Computed values

Crystal & Symmetry & Case & Method & Remark & Result & observed \\
\hline
magnesium indium gallium oxide Mg3InGaO6 & R3m & ε_[0001] = -3%, uniaxial & MACE-MPA-0 (machine-learned potential) & - & volume 12.1 Å³/atom & - \\
lithium zirconium nitride Li2ZrN2 & P-3m1 & - & PBEsol & - & calculated smallest direct gap 2.360 eV & - \\
bismuth manganese selenide BiMnSe3 & C2/m & at the lattice parameters of BiMnS3 & r2SCAN+rVV10 & - & largest spin moment on one atom 3.044 μB & - \\
MoTe2 & - & sheet, +4.5% uniaxial strain in its plane, at right angles to a shortest lattice vector, other dimensions held & r2SCAN & - & ionization energy 5.16 eV & - \\
intermetallic BaPd2Bi2 & P4/mmm & - & PET-OMat-S (machine-learned potential) & - & energy of formation -0.49 eV/atom & - \\
strontium titanium ruthenium oxide Sr2TiRuO6 & P4/mmm & - & RPBE & doubtful & net moment 0.04 μB/atom & - \\
bismuth nickel oxide BiNiO3 & R3c & biaxially strained by +1.6% in the (0001) plane & PBEsol & - & volume 11.3 Å³/atom & - \\
gadolinium nickel silicide Gd3Ni6Si2 & Im-3m & - & PBE+U & - & volume 15.6 Å³/atom & - \\
intermetallic Fe2PtNi & R-3m & - & EAM (force field) & - & shear modulus (Hill average) 42.67 GPa; Young's modulus (Hill average) 117.5 GPa; elastic constant C11 258.7 GPa; elastic constant C12 130.2 GPa; elastic constant C13 96.43 GPa; elastic constant C33 266.8 GPa & - \\
TaGeSi & Cm & - & LDA & - & energy of formation -0.36 eV/atom & - \\
intermetallic NiPt & R-3m & - & LAK & - & net moment 0.65 μB/atom & Ni0.5Pt0.5 (alloy, Fm-3m): saturation moment per atom = 0.22 μB (average moment per atom) \\
vanadium titanium zirconium nitride VTi2ZrN4 & P2/m & biaxially strained by +1% in the (010) plane & PBEsol & - & volume 9.9 Å³/atom & - \\
HfCo6Ge6 & P6/mmm & +2% uniaxial strain along [11-20], other dimensions held & PBEsol & - & density of states within about 0.4 eV of the Fermi level 0.725 states/eV per atom; energy relative to the unstrained cell 4.824 meV/atom; uniaxial stress, positive in tension 6.037 GPa & - \\
thortveitite-type Mn2P2O7 & C2/m & +1% biaxial strain in the (100) plane, other dimensions held & HSE06 & - & largest spin moment on one atom 4.603 μB & - \\
PbZnNCl & P3m1 & - & r2SCAN+D3(BJ) & doubtful: it includes the strain energy of another functional's geometry & energy of formation -0.33 eV/atom & - \\
3C-GeC & - & - & GFN1-xTB (tight binding) & - & energy relative to the P63mc structure -5.48 meV/atom & - \\
Mg3SnO4 & Cmmm & - & PBE & - & density 4.574 g/cm³; mean distance to the nearest neighbour 2.189 Å; lattice constant a 6.495 Å; lattice constant b 9.059 Å; lattice constant c 3.154 Å; mean distance from the Sn site to its 6 nearest neighbours 2.421 Å & - \\
lead bromide PbBr2 & Pnma & ε_[100] = -2%, uniaxial & rev-vdW-DF2 & - & volume 36.0 Å³/atom & - \\
Mg2GeSnO6 & Cc & - & PBEsol+D3(BJ) & - & calculated smallest direct gap 2.256 eV & - \\
Mg3Zn3S5Se & P3m1 & - & PBEsol & - & volume 17.0 Å³/atom & - \\
indium bromide InBr & - & nanosheet & PBEsol & - & calculated smallest direct gap 2.213 eV & - \\
LiCuIn2Se4 & I-4 & -3.6% biaxial strain in the (001) plane & LDA & - & lowest optical phonon at the zone centre (negative if imaginary) 47.90 cm⁻¹ & - \\
yttrium scandium aluminum nitride YScAl2N4 & Pmm2 & biaxially strained by -3% in the (001) plane & HSE03 & - & calculated smallest direct gap 1.499 eV & - \\
lead tin niobium oxide Pb3SnNb2O9 & P-3m1 & - & PBE0 & - & calculated band gap 2.77 eV & - \\
intermetallic NbMnCoAl & F-43m & biaxially strained by -1% in the (001) plane & LDA & - & lowest optical phonon at the zone centre (negative if imaginary) 229.8 cm⁻¹ & - \\
titanium sulfide TiS2 & - & nanosheet & PBE & - & mean distance to the nearest neighbour 2.429 Å; height between the outermost atoms 2.845 Å; lattice constant a 3.410 Å; mean distance from the S site to its 3 nearest neighbours 2.429 Å & - \\
intermetallic Ni3Hg2Ga & P4/mmm & at the lattice parameters of Ni3Zn2Ga & PBEsol & - & density of states within about 0.2 eV of the Fermi level 0.425 states/eV per atom & - \\
NaGaS2 & I-42d & - & PBE & - & mean electron mass 0.29 m_e & - \\
cobalt palladium nickel germanide CoPd2NiGe4 & Pm & biaxially strained by -1% in the (001) plane & MACE-MPA-0 (machine-learned potential) & - & volume 14.9 Å³/atom & - \\
Be3InPBi2 & P-6m2 & - & PET-MAD-S 1.6 (machine-learned potential) & - & energy of formation 0.17 eV/atom & - \\
CdZnO2 & P3m1 & -1.2% biaxial strain in the (0001) plane & PET-OMAD-S (machine-learned potential) & - & lowest optical phonon at the zone centre (negative if imaginary) 62.68 cm⁻¹ & - \\
ordered In0.25Ga0.75Se & P3m1 & - & HSE06@PBE & - & calculated band gap 1.29 eV & - \\